DFT results

| Compound | Space group | Case | Method | Remark | Result | observed |
|---|---|---|---|---|---|---|
| zirconium rhodium copper silicide (ZrRhCuSi2) | I-4m2, #119 | - | DFT-PBEsol | - | volume 14.5 Å³ per atom | - |
| germanium monoselenide | R-3m, #166 | 2D sheet, 4 layers | rVV10 | - | calculated band gap 0.28 eV | GeSe (Pnma): band gap = 1.26 eV (nanostructure, 4 layers, diffuse reflectance) |
| barium titanium nickel arsenide (BaTiNiAs2) | I-4m2, #119 | (100) face, 8.0 Å film | hybrid DFT (HSE06) | doubtful | work function 3.89 eV | - |
| HfPd9Sn2 intermetallic | P4/mmm, #123 | antimony atom occupying a tin lattice site, 1 in 4 | DFT-PBEsol | - | density of states within about 0.4 eV of the Fermi level 0.262 states/eV per atom | - |
| Ir2ZnGa | Cmmm | - | SevenNet-0 (machine-learned potential) | - | bulk modulus 224 GPa | - |
| francium thallium iodide (Fr2Tl3I5) | C2/m, #12 | - | r2SCAN+D3(BJ)-ATM | - | volume 50.3 Å³ per atom | - |
| uranium iridium germanide (UIr2Ge2) | P4/nmm, #129 | (100) face, 4.1 Å film | DFT-PBEsol | not the ground state | calculated band gap 0.00 eV | - |
| Zr2NbRh | P4/mmm | (110) surface, 4.7 Å film | DFT (r2SCAN) | - | density of states within about 0.2 eV of the Fermi level 1.111 states/eV per atom | - |
| ScZrIrAg intermetallic | F-43m, #216 | (110) face, 9.3 Å film | DFT-PBEsol | - | work function 3.89 eV | - |
| Cd5SSe4 | I-4 | (100) surface, 14.3 Å film | vdW-DF2 | - | ionization energy 5.69 eV | - |
| vanadyl molybdate | P4/n, #85 | gold atom occupying a molybdenum lattice site, 1 in 4 | OFR2 | doubtful: it includes the strain energy of another functional's geometry | substitution energy 6.72 eV | - |
| Sc5SnBi4 | I4/m | - | vdW-DF3-opt2 | doubtful: it includes the strain energy of another functional's geometry | formation energy -0.68 eV per atom | - |